First-principles data

formula & space group & system & functional & remark & calculated band gap [eV] & measured \\
\hline
ordered InP$_{0.75}$Sb$_{0.25}$ & No. 156 & - & HSE06+D3(BJ)-ATM & - & 0.0 & - \\
TiSi$_3$C$_4$ & No. 156 & - & GW (G0W0@PBE) & - & 1.7 & - \\
SnRbCsI$_6$ & No. 216 & +2.25% [111] uniaxial strain & PBEsol+D3(BJ) & - & 0.0 & - \\
rutile GeO2 & P42/mnm & +2% biaxial strain in the (100) plane, other dimensions held & hybrid DFT (HSE06) & - & 3.0 & unstrained GeO2 (rutile, P42/mnm): band gap 4.6 eV (single crystal, spectroscopic ellipsometry) \\
ScGe$_2$SbTe$_5$ & No. 156 & +3% biaxial strain in (0001), no Poisson relaxation & HSEsol & - & 0.7 & - \\
zinc-blende CdS & No. 216 & - & GW (G0W0@PBEsol) & - & 1.9 & band gap 2.4 eV (zincblende, 300 K, direct) \\
ordered MoS$_{1.5}$Se$_{0.5}$ & - & two-dimensional structure, biaxial in-plane strain ε = +0.5% & revPBE & - & 1.6 & - \\
ordered Ga$_{0.5}$Al$_{0.5}$N & No. 160 & R3m-ordered, unlike-pair fraction 12% & PBEsol0 & - & 4.3 & - \\
ordered AlAs$_{0.5}$Sb$_{0.5}$ & No. 115 & - & GW (G0W0@PBE) & - & 1.2 & - \\
KSe$_3$I & No. 160 & - & DFT (r2SCAN) & - & 1.1 & - \\
ordered W$_{0.5}$Mo$_{0.5}$O$_3$ & No. 99 & biaxially strained by +1% in the (001) plane & DFT (r2SCAN) & - & 0.5 & - \\
Al$_2$AsBi & No. 156 & - & hybrid DFT (HSE06) & doubtful: the step to a band edge, which was taken from another method's bands, may not hold here & 0.2 & - \\